Simulation summary

AsIn$_3$PSb (Cm, monoclinic) (+2.4% equibiaxial strain in (100)) was studied in SevenNet-l3i5 (machine-learned potential), where its volume equals 32 Å³ per atom.
zinc telluride (ZnTe) (+3.6% equibiaxial strain in (001)) was studied in GGA-PBE (remark: without LO-TO splitting), where its highest zone-center phonon equals 159 cm⁻¹. Experiment gives unstrained ZnTe (zinc blende, F-43m) a highest zone-centre phonon of 177 cm⁻¹ (single crystal, 300 K, off-resonance Raman).
In$_2$LaNi (Cmmm, orthorhombic) was studied in GGA-PBEsol, where its density of states within about 0.2 eV of the Fermi level equals 0.716 states/eV per atom.
A sheet of Hf2ZrS2Se4 (+0.75% uniaxial strain in its plane, at right angles to a shortest lattice vector) was studied in CHGNet 0.3.0 (machine-learned potential), where its energy relative to the unstrained cell equals 0.175 meV/atom and its uniaxial stress, positive in tension equals 0.198 N/m.
Within GGA-PBEsol, ordered Al$_{0.5}$Ga$_{0.5}$P (P3m1, trigonal) (remark: without LO-TO splitting) is found to have a highest zone-center phonon of 436 cm⁻¹.
CdHg$_2$S$_3$ (Cm, monoclinic) (-3% equibiaxial strain in (100)) was studied in PBEsol+D3(BJ), where its volume equals 24 Å³ per atom.
Within AM05, ScGe2TaO6 (Fm-3m) (remark: doubtful) is found to have a hole mass (harmonic mean over directions) of 1.579 m_e.
Within PBE+D3(BJ), hafnium oxysulfide (HfOS) (P-4m2, tetragonal) is found to have a volume of 19 Å³ per atom.
Within LDA, GaAl2AsSb2 (Imm2) (at 6 GPa) is found to have a volume of 24 Å³ per atom.
Within GFN1-xTB (tight binding), ordered Al$_{0.5}$Ga$_{0.5}$P$_{0.75}$As$_{0.25}$ (Pm, monoclinic) ([100] axis strained uniaxially by +1.6%) is found to have an energy relative to the unstrained cell of 2.204 meV/atom and a uniaxial stress, positive in tension of 1.973 GPa.
GaLiMg$_6$O$_8$ (P4/mmm, tetragonal) ([110] axis strained uniaxially by -1%) was studied in CHGNet 0.3.0 (machine-learned potential), where its volume equals 10 Å³ per atom.
AsMnNaO$_4$ (Pnma, orthorhombic) was studied in PBE+U, where its formation energy equals -2.0 eV per atom.